DFT results

[HSE06 hybrid DFT] SrBa2O3 [Immm]: calculated energy band gap = 3.56 eV
[r2SCAN+rVV10] BaSrW2O8 [I-4]: atomic volume = 15.5 Å³/atom
[r2SCAN meta-GGA] Fe2Ga3 [P-3m1]: electronic density of states near the Fermi level (within about 0.2 eV) = 0.293 states/eV per atom, spin polarization near E_F = -24.36 %, largest single-site spin moment (m_max) = 2.474 Bohr magnetons
[r2SCAN+rVV10+SOC] Mn3V6Ti2Hf [Immm]: electronic density of states near the Fermi level (within about 0.4 eV) = 0.976 states/eV per atom
[r2SCAN meta-GGA] SnHf3O8 [P2]: mean electronic dielectric constant ε_∞ = 4.316, long-wavelength index of refraction (isotropic average) = 2.078
[r2SCAN meta-GGA] CdZn5S4Te2 [Cm] (remark: doubtful): hole conductivity effective mass (directional harmonic mean) = 0.554 m_e
[DD-r2SCANH] AlN [P42/mnm]: calculated minimum direct band gap = 6.161 eV [measured: AlN (F-43m): smallest direct gap = 5.93 eV (film, spectroscopic ellipsometry)]
[HSE06 hybrid DFT] RhLi3O4 [Cmmm], -1% biaxial strain in the (010) plane: longest Li–X distance (X = first-shell neighbor) = 2.158 angstrom, strain along the (010) plane normal = 0.908 %
[MS0] HgBeGe2P4 [I-4]: hole conductivity effective mass (directional harmonic mean) = 0.237 m_e
[MACE-MPA-0 (machine-learned potential)] Sn8AuAgIr2 [I4/mmm]: atomic volume = 24.0 Å³/atom
[r2SCAN meta-GGA] CsKCaBrI3 [Imm2]: formation energy per atom = -2.00 eV per atom
[HSE06 hybrid DFT] CuRh5 [P4/mmm], at 16 GPa: atomic volume = 12.6 Å³/atom
[PET-MAD-S 1.6+D3(BJ) (machine-learned potential)] HgBaKSb [F-43m] (remark: without LO-TO splitting): highest phonon wavenumber at q = 0 (without LO–TO splitting) = 127 cm⁻¹
[DD-r2SCANH] CH4 [I-43m], at 1 GPa: calculated energy band gap = 12.70 eV
[HSEsol] Pt3Ru5 [P-6m2]: calculated energy band gap = 0.00 eV
[MS-B86bl] GaZnScHf [I-4m2], on the lattice of HfTiZnGa: electronic density of states near the Fermi level (within about 0.2 eV) = 0.695 states/eV per atom, mean Fermi velocity ⟨v_F⟩ = 3.662 10⁵ m/s
[GGA-PBEsol] HgPbS2 [P3m1]: formation energy per atom = -0.23 eV per atom
[mTASK] In2TlCsI4 [P2/m], -0.5% uniaxial strain along [010]: calculated minimum direct band gap = 4.007 eV
[LDA (VWN)] B1 CaO, -3% uniaxial strain along [110]: calculated energy band gap = 3.37 eV [measured: unstrained CaO (Fm-3m): band gap = 7.0 eV]
[SevenNet-l3i5+D3(BJ) (machine-learned potential)] AgRbO2 [Pmmm], on the lattice of KAgO2 (remark: without LO-TO splitting): highest phonon wavenumber at q = 0 (without LO–TO splitting) = 563 cm⁻¹
[PET-OMat-S (machine-learned potential)] AgBa2As [R3m]: bulk modulus K = 19 GPa
[r2SCAN meta-GGA] Cu3Ti [Pm-3m] (remark: without LO-TO splitting): highest phonon wavenumber at q = 0 (without LO–TO splitting) = 243 cm⁻¹
[PET-OMat-S (machine-learned potential)] AlCu2Ti3 [P4/mmm]: atomic volume = 15.0 Å³/atom
[PBE0] AlGa3Sb2As2 [Pm] (remark: doubtful: it includes the strain energy of another functional's geometry): E_mix (ref. Ga3AlAs4 and Ga3AlSb4, both Pm) = 24.02 meV per atom
[r2SCAN meta-GGA] AuRh [Fddd] (remark: doubtful): atomic volume = 15.7 Å³/atom
[DFT-LDA] Ti4RuAg [P4/mmm]: formation energy per atom = -0.30 eV per atom
[LMBJ] CdC2N2Se2 [C2/c] (remark: doubtful): effective mass of electrons = 1.55 m_e
[WC] YNi2In [P63/mmc]: electronic density of states near the Fermi level (within about 0.2 eV) = 0.694 states/eV per atom
[vdW-DF-cx] Ir9Fe2Cr [P-3m1]: net spin moment = 0.59 μ_B/atom
[HSE06 hybrid DFT] CuLiF2 [R-3m]: a-axis length = 2.940 angstrom, unit-cell edge length c = 17.42 angstrom, D_calc = 4.144 g/cm³, average nearest-neighbour interatomic distance = 1.875 angstrom
[HSE06 hybrid DFT] Pb2CaAsBr2Cl [P4/mmm] (remark: without LO-TO splitting): highest phonon wavenumber at q = 0 (without LO–TO splitting) = 154 cm⁻¹
[r2SCAN meta-GGA] Zn3Se2Te [C222]: lowest optical-branch frequency at the BZ center (negative for an imaginary mode) = 60.30 cm⁻¹, orientation-averaged phonon thermal conductivity at 300 K = 10.98 W/m-K, mean κ_lat of the monoisotopic crystal at T = 300 K = 11.39 W/m-K